Volume: theory against experiment

LuAuGe (P63mc): calculated: r2SCAN 19.93 Å³/atom; MACE-MPA-0 (machine-learned potential) 20.24 Å³/atom; AM05 19.44 Å³/atom; PBEsol 19.46 Å³/atom; PET-OMat-S (machine-learned potential) 20.27 Å³/atom; RPBE 21.11 Å³/atom; LDA 18.96 Å³/atom; PBE 20.44 Å³/atom | experiment: 19.68 Å³/atom (diffraction)
C10H22MnN4O16P4 (P-1): calculated: rVV10 9.39 Å³/atom; r2SCAN+rVV10 9.136 Å³/atom; r2SCAN+U+rVV10 9.15 Å³/atom; vdW-DF-C09 8.844 Å³/atom | experiment: 9.59 Å³/atom (291 K, diffraction)
USi3 (Pm-3m): calculated: r2SCAN+D4 16.1 Å³/atom; optB88-vdW 16.71 Å³/atom; r2SCAN 16.09 Å³/atom; LDA 15.6 Å³/atom; PBE0 16.2 Å³/atom; PBE 16.3 Å³/atom; HSE06 15.86 Å³/atom; r2SCANh 16.3 Å³/atom | experiment: 16.44 Å³/atom (diffraction); 16.36 Å³/atom (diffraction)
CsAsF4 (P21): calculated: PBE0 22.18 Å³/atom; r2SCAN 20.89 Å³/atom; PBE 22.83 Å³/atom | experiment: 21.10 Å³/atom (diffraction)
C4H16Cl6N2Ti (Pnnm): calculated: r2SCAN+rVV10 12.08 Å³/atom | experiment: 12.51 Å³/atom (diffraction)
AsI3 (R-3): calculated: r2SCAN-L 41.99 Å³/atom; r2SCAN+rVV10 37.73 Å³/atom; PBE0 48.38 Å³/atom; HSE06 47.57 Å³/atom; PET-OMat-S+D3(BJ) (machine-learned potential) 36.38 Å³/atom; HSE06+D3 35.66 Å³/atom; r2SCAN+D4 39.66 Å³/atom; r2SCANh 43.54 Å³/atom | experiment: 40.19 Å³/atom (diffraction); 40.19 Å³/atom (diffraction)
PrOBr (P4/nmm): calculated: PET-OMat-S (machine-learned potential) 24.2 Å³/atom; PBE 23.74 Å³/atom; r2SCAN 21.62 Å³/atom; PBEsol 20.62 Å³/atom; r2SCAN+rVV10 20.71 Å³/atom | experiment: 20.59 Å³/atom (293 K, diffraction)
Cu3V2F12·12H2O (P-1): calculated: r2SCAN+U 8.53 Å³/atom | experiment: 8.74 Å³/atom (293 K, diffraction)
Sc(TeO3)F (Pnna): calculated: r2SCAN 14.79 Å³/atom | experiment: 14.60 Å³/atom (293 K, diffraction)
cubic Laves phase ThMg2: calculated: PBEsol 25.24 Å³/atom; r2SCAN 26.1 Å³/atom; PET-OMat-S (machine-learned potential) 26.06 Å³/atom; PBE 26.12 Å³/atom | experiment: 26.23 Å³/atom (diffraction)
AuVS2 (P63/mmc): calculated: PBE 17.03 Å³/atom; r2SCAN 17.17 Å³/atom | experiment: 16.49 Å³/atom (diffraction)
RbVCl3 (P63/mmc): calculated: HSE06 26.91 Å³/atom; PET-OMat-S (machine-learned potential) 27.74 Å³/atom; PBE 26.75 Å³/atom; r2SCAN+rVV10 24.8 Å³/atom; LDA 22.28 Å³/atom; MACE-MPA-0 (machine-learned potential) 26.66 Å³/atom; r2SCAN 25.82 Å³/atom; HSE06+D3 24.54 Å³/atom | experiment: 25.77 Å³/atom (diffraction)
CaBe2Ge2-type YIr2Si2: calculated: PBE 16.82 Å³/atom; r2SCAN 16.57 Å³/atom; PET-OMat-S (machine-learned potential) 16.83 Å³/atom; PBEsol 16.35 Å³/atom; r2SCAN+rVV10 16.47 Å³/atom | experiment: 16.12 Å³/atom (293 K, diffraction)
C2H7N3O3 (Pna21): calculated: r2SCAN+rVV10 7.96 Å³/atom | experiment: 8.51 Å³/atom (295 K, diffraction)
Eu5Bi3 (P63/mcm): calculated: r2SCAN+rVV10 34.5 Å³/atom | experiment: 36.20 Å³/atom (diffraction)
KPuO2(CO3) (P63/mmc): calculated: r2SCAN 13.95 Å³/atom; PBEsol 14 Å³/atom; r2SCAN+U 13.96 Å³/atom; LDA+U 12.74 Å³/atom; MACE-MPA-0 (machine-learned potential) 15.46 Å³/atom | experiment: 13.78 Å³/atom (diffraction)